* monoclinic NaOH: HSE06@PBE calculated widest gap near the Fermi level 4.566 eV, calculated gap between filled and empty levels 4.566 eV
* InGaAl2Sb4 [Pmm2], neutral H interstitial, 32-atom cell: DFT-PBEsol calculated widest gap near the Fermi level 0.321 eV, calculated gap between filled and empty levels 0.000 eV
* CsRbSnI6 [F-43m], Sb substituting for Sn, 1 in 4: DFT-PBE calculated widest gap near the Fermi level 1.514 eV, calculated gap between filled and empty levels 0.000 eV
* InAlAsSb [R3m, No. 160], neutral In vacancy, 28-atom supercell: DFT (r2SCAN) (remark: doubtful: the moment doesn't fit the electron count, so bands are partly filled on this k-mesh) calculated widest gap near the Fermi level 0.346 eV, calculated gap between filled and empty levels 0.000 eV
* HfNF [F-43m, No. 216], Zr substitutional on Hf, substituted fraction x = 1/16: DFT-PBEsol calculated widest gap near the Fermi level 3.713 eV, calculated gap between filled and empty levels 3.713 eV
* MgAl2S4 [Pnma, No. 62]: DFT-PBEsol calculated widest gap near the Fermi level 2.950 eV, calculated gap between filled and empty levels 2.950 eV [measured: band gap 4.14 eV (single crystal, 300 K, optical energy gap)]
* Sc2Se2Te, Bi substitutional on Te in a sheet, substituted fraction x = 1/7: vdW-DF-cx (remark: doubtful: the moment doesn't fit the electron count, so bands are partly filled on this k-mesh) calculated widest gap near the Fermi level 0.728 eV, calculated gap between filled and empty levels 0.000 eV
* cotunnite (PbCl2): r2SCAN+rVV10 calculated widest gap near the Fermi level 4.282 eV, calculated gap between filled and empty levels 4.282 eV [measured: band gap 4.88 eV (orthorhombic, 298 K)]
* SrSc2ZrO6 [Pmc2_1, No. 26], neutral O vacancy (site 4 of 4), 40-atom supercell: DFT-PBEsol calculated widest gap near the Fermi level 2.583 eV, calculated gap between filled and empty levels 0.791 eV
* Ga8Se7S [P3m1, No. 156], neutral Se vacancy (site 7 of 7), 48-atom supercell: PBE0@PBE calculated widest gap near the Fermi level 1.535 eV, calculated gap between filled and empty levels 1.535 eV
* WMoSe4 [P-6m2, No. 187], neutral Mo-on-W antisite defect, 24-atom supercell at +0.75% (0001) epitaxial strain: optB88-vdW calculated widest gap near the Fermi level 0.761 eV, calculated gap between filled and empty levels 0.761 eV [measured: Mo0.5W0.5Se2 (monolayer, P63/mmc): optical gap 1.63 eV (monolayer, 12 K, photoluminescence)]
* LaBN2 [P-1, No. 2], neutral B vacancy (site 1 of 3), 24-atom supercell: DFT-PBE calculated widest gap near the Fermi level 1.291 eV, calculated gap between filled and empty levels 0.142 eV
* GaAlO3 [R32, No. 155], neutral Al vacancy, 40-atom supercell: DFT (LDA) calculated widest gap near the Fermi level 3.785 eV, calculated gap between filled and empty levels 0.019 eV [measured: GaAlO3 (alloy, R-3c): band gap 6.45 eV (film, XPS energy-loss onset)]
* W4Se5Te3 [P1, No. 1], neutral Se vacancy (site 3 of 5), 24-atom supercell: DFT (LDA) calculated widest gap near the Fermi level 0.372 eV, calculated gap between filled and empty levels 0.372 eV
* Hf2SSe3 [P3m1, No. 156]: r2SCAN+D3(BJ) calculated widest gap near the Fermi level 0.802 eV, calculated gap between filled and empty levels 0.802 eV [measured: Hf2SSe3 (alloy, P-3m1): band gap 1.35 eV (300 K, optical absorption edge)]
* Be2SiGeAs4 [I-4, No. 82]: PBE0 calculated widest gap near the Fermi level 1.867 eV, calculated gap between filled and empty levels 1.867 eV
* Mg3Zn5O8 [P3m1, No. 156], Al substitutional on Mg (site 1 of 3), substituted fraction x = 1/9: vdW-DF-cx (remark: doubtful) calculated widest gap near the Fermi level 1.055 eV
* Ge3SiO8 [C2/m, No. 12], neutral O vacancy (site 3 of 3), 36-atom supercell: HSE06@PBE calculated widest gap near the Fermi level 3.390 eV, calculated gap between filled and empty levels 3.390 eV
* InAl5N6 [P3m1, No. 156], Mg substitutional on Al (site 3 of 5), substituted fraction x = 1/20: DFT-PBEsol calculated widest gap near the Fermi level 1.679 eV, calculated gap between filled and empty levels 0.000 eV
* SnSi4Ge5 [Cm, No. 8]: DFT-PBE calculated widest gap near the Fermi level 0.268 eV, calculated gap between filled and empty levels 0.268 eV
* MgZnSnO4 [Imma, No. 74]: optB88-vdW calculated widest gap near the Fermi level 1.138 eV, calculated gap between filled and empty levels 1.138 eV
* BiTeCl [P6_3mc, No. 186], (0001) biaxial strain ε∥ = +4.5%, ordered-cell indexing: hybrid DFT (HSE06) calculated widest gap near the Fermi level 1.363 eV, calculated gap between filled and empty levels 1.363 eV [measured: unstrained BiTeCl (polar hexagonal layered, P63mc): band gap 0.7 eV (optical spectroscopy)]
* α-GeTe, Bi substitutional on Te, +1% (0001) epitaxial strain, dopant fraction 1/16: revTPSS calculated widest gap near the Fermi level 0.294 eV, calculated gap between filled and empty levels 0.000 eV [measured: undoped GeTe (R3m): optical gap 0.8 eV (crystalline, approximate absorption edge, probably Burstein-shifted above the true gap)]
* α-cristobalite SiO2 [P41212]: PBE+D3 calculated widest gap near the Fermi level 5.471 eV, calculated gap between filled and empty levels 5.471 eV [measured: SiO2 (phase not stated): band gap 9.1 eV (298 K)]